First-principles data

With r2SCAN meta-GGA, we obtain for Zn5Se3Te2 [Imm2] (+2% uniaxial strain along [001]) a unit cell dimension a of 4.111 angstrom, a b lattice parameter of 20.56 angstrom, a unit-cell parameter c of 5.936 angstrom, a ρ_calc of 5.421 g cm⁻³, a ⟨dNN⟩ of 2.493 angstrom and a min. Zn–1NN distance of 2.453 angstrom.

Calculations on orthorhombic WTiO4 [Pnc2] (-0.8% uniaxial strain along [100]) with DFT (PBEsol) yield a unit cell dimension a of 4.901 angstrom, a b lattice parameter of 4.634 angstrom, a unit-cell parameter c of 5.631 angstrom, a ρ_calc of 7.678 g cm⁻³, a ⟨dNN⟩ of 1.942 angstrom and a min. O–1NN distance of 1.927 angstrom.

Calculations on HfZrTi2O8 [I-4] with DFT (PBEsol) yield a unit cell dimension a of 4.937 angstrom, a unit-cell parameter c of 10.37 angstrom, a ρ_calc of 6.485 g cm⁻³ and a ⟨dNN⟩ of 1.894 angstrom.

With DFT (PBE), we obtain for trigonal Zr2InSe3 [P-3m1] a unit cell dimension a of 3.852 angstrom, a unit-cell parameter c of 11.55 angstrom, a ρ_calc of 5.976 g cm⁻³ and a ⟨dNN⟩ of 2.836 angstrom.

Calculations on orthorhombic Nb3TiO8 [C222] with DFT (PBEsol) yield a unit cell dimension a of 5.618 angstrom, a b lattice parameter of 8.779 angstrom, a unit-cell parameter c of 5.621 angstrom, a ρ_calc of 5.446 g cm⁻³ and a ⟨dNN⟩ of 1.981 angstrom.

With PBE+U, we obtain for orthorhombic Eu2OI2 [Ibam] a unit cell dimension a of 7.718 angstrom, a b lattice parameter of 12.90 angstrom and a unit-cell parameter c of 6.492 angstrom. Experimentally, it has a = 7.428, b = 13.071, c = 6.489 Å (single crystal, single-crystal diffraction, on the paper's own axes).

Calculations on hexagonal SnMoS4 [P-6m2] (-1% biaxial strain in the (0001) plane) with PBE+D3(BJ) yield a unit cell dimension a of 3.333 angstrom, a unit-cell parameter c of 11.92 angstrom, a ρ_calc of 4.963 g cm⁻³, a ⟨dNN⟩ of 2.490 angstrom, a min. Mo–1NN distance of 2.445 angstrom and a maximum first-shell bond length around molybdenum of 2.445 angstrom.

Calculations on orthorhombic GeSi2 [Imm2] (at 1 GPa) with DFT (PBEsol) yield a unit cell dimension a of 3.892 angstrom, a b lattice parameter of 11.66 angstrom, a unit-cell parameter c of 5.490 angstrom, a ρ_calc of 3.435 g cm⁻³, a ⟨dNN⟩ of 2.362 angstrom and a min. Si–1NN distance of 2.344 angstrom.